Simulation summary

crystal & space group & functional & computed electronic band gap [eV] & experiment \\
\hline
Ni2Cr2Ti2O9 & P-3c1 & r²SCAN+U & 2.47 & - \\
Cs2Ga2O(AsO4)2 & P-1 & r2SCAN & 4.10 & - \\
TlAgBi2Se4 & R-3m & HSE06 & 0.77 & - \\
Au2S & P4/nmm & r²SCAN+rVV10 & 0.00 & - \\
Rb2Mo3O10 & C2/c & HSE06 & 4.91 & - \\
Li2O2 & P42/mnm & HSE06 & 5.41 & Li2O2 (P63/mmc): optical gap = 3.0 eV (powder, 295 K, UV/Vis diffuse reflectance) \\
HgCdZn & P3m1 & r²SCAN+rVV10 & 0.00 & - \\
Cs2YBiTe & Pbcm & HSE06 & 1.54 & - \\